{"compound": "Sc2N", "space_group": "P63mc", "system": "+3.6% biaxial strain in the (11-20) plane", "method": "r2SCAN meta-GGA", "mean atomic volume [A^3/atom]": 17}
{"compound": "fluorite-type CoSi2", "system": "biaxial ε_∥ = +2%, (111) plane", "method": "SCAN+rVV10", "mean atomic volume [A^3/atom]": 13, "lab value": "unstrained CoSi2 (Fm-3m): volume 12.87 Å³/atom (diffraction)"}
{"compound": "SbNS2Cl6", "space_group": "Immm, no. 71", "system": "under 1 GPa pressure", "method": "r²SCAN+D3(BJ)", "mean atomic volume [A^3/atom]": 24, "lab value": "SbNS2Cl6 (Immm) at ambient pressure: volume 26.22 Å³/atom (diffraction)"}
{"compound": "Mg2ZnO3", "space_group": "I4/mmm, no. 139", "system": "+0.8% uniaxial deformation along [001]", "method": "rigid-ion Morse (force field)", "mean atomic volume [A^3/atom]": 9}
{"compound": "Cs4TeSeS4", "space_group": "Cm, no. 8", "method": "DFT (PBEsol)", "mean atomic volume [A^3/atom]": 34}
{"compound": "Co2SbAsO2", "space_group": "P21", "method": "DFT (PBEsol)", "mean atomic volume [A^3/atom]": 12}
{"compound": "Ba2TaO4", "space_group": "I4/mmm, no. 139", "system": "under 2 GPa pressure", "method": "DFT (PBEsol)", "mean atomic volume [A^3/atom]": 15}
{"compound": "MgInAlO4", "space_group": "R3m, no. 160", "method": "PET-MAD-S 1.6+D3(BJ) (machine-learned potential)", "mean atomic volume [A^3/atom]": 11}
{"compound": "Ta2NbGe2", "space_group": "P4/mbm, no. 127", "method": "HSE06 hybrid DFT", "mean atomic volume [A^3/atom]": 16}
{"compound": "W2RuAg", "space_group": "Cmmm, no. 65", "method": "SOGGA11", "mean atomic volume [A^3/atom]": 16}
{"compound": "YScGe2O7", "space_group": "C2, no. 5", "system": "biaxial ε_∥ = -0.8%, (001) plane", "method": "HSE06 hybrid DFT", "mean atomic volume [A^3/atom]": 13}
{"compound": "Ti2SiC", "space_group": "P4/mmm, no. 123", "system": "+1% uniaxial deformation along [100]", "method": "r2SCAN meta-GGA", "mean atomic volume [A^3/atom]": 13}
{"compound": "CdHg2ZnTe4", "space_group": "P-4m2, no. 115", "method": "PBEsol+D3(BJ)", "mean atomic volume [A^3/atom]": 32}
{"compound": "InAlN2", "space_group": "P3m1, no. 156", "method": "DFT (PBEsol)", "mean atomic volume [A^3/atom]": 13}
{"compound": "Zr2Pt2AlSb", "space_group": "I-42d", "method": "r²SCAN+rVV10", "mean atomic volume [A^3/atom]": 21}
{"compound": "Ba2IrBiO6", "space_group": "P-1, no. 2", "method": "HSEsol", "mean atomic volume [A^3/atom]": 15}
{"compound": "RaMg2Se3", "space_group": "Immm, no. 71", "method": "r2SCAN meta-GGA", "mean atomic volume [A^3/atom]": 27}
{"compound": "InBN2", "space_group": "P-4m2, no. 115", "system": "biaxial ε_∥ = +0.75%, (110) plane", "method": "PET-MAD-S 1.6 (machine-learned potential)", "mean atomic volume [A^3/atom]": 10}
{"compound": "RbNaTe", "space_group": "P4/nmm", "method": "SevenNet-0 (machine-learned potential)", "remark": "doubtful: it relaxed to a cell whose proportions differ from the given one's by over 8%", "mean atomic volume [A^3/atom]": 38}
{"compound": "LiVOsPb", "space_group": "F-43m, no. 216", "method": "DFT-LDA", "mean atomic volume [A^3/atom]": 15}
{"compound": "V3PtN", "space_group": "Pm-3m, no. 221", "method": "r2SCAN meta-GGA", "mean atomic volume [A^3/atom]": 12}
{"compound": "In7P2As3Sb2", "space_group": "R3m, no. 160", "method": "HSE06 hybrid DFT", "mean atomic volume [A^3/atom]": 29}
{"compound": "Ag2CuSnS4", "space_group": "I-4, no. 82", "method": "HSE06 hybrid DFT", "mean atomic volume [A^3/atom]": 22}
{"compound": "Ba2AlGeP", "space_group": "P21/m, no. 11", "method": "PET-OMAD-S (machine-learned potential)", "mean atomic volume [A^3/atom]": 30}
{"compound": "B2AsP", "space_group": "P-4m2", "method": "DFT (PBEsol)", "mean atomic volume [A^3/atom]": 13}
{"compound": "Mg2SnPbPAs3", "space_group": "P1, no. 1", "method": "LAK", "mean atomic volume [A^3/atom]": 29}
{"compound": "MgYAl", "space_group": "P63/mmc, no. 194", "method": "DFT-LDA", "mean atomic volume [A^3/atom]": 22}
{"compound": "In4TeN3", "space_group": "Pm-3m", "method": "PET-OMAD-S (machine-learned potential)", "mean atomic volume [A^3/atom]": 18}
{"compound": "Hf5Pt3", "space_group": "P-4m2, no. 115", "system": "+2% uniaxial deformation along [001]", "method": "r2SCAN meta-GGA", "mean atomic volume [A^3/atom]": 19}
{"compound": "GeSi2N4", "space_group": "Fd-3m", "method": "mBEEF", "mean atomic volume [A^3/atom]": 9}
{"compound": "MgCd3SeSTe2", "space_group": "Pm, no. 6", "method": "PET-MAD-S 1.6 (machine-learned potential)", "mean atomic volume [A^3/atom]": 30}
{"compound": "InGa3N3As", "space_group": "P3m1, no. 156", "method": "DFT (PBEsol)", "mean atomic volume [A^3/atom]": 15}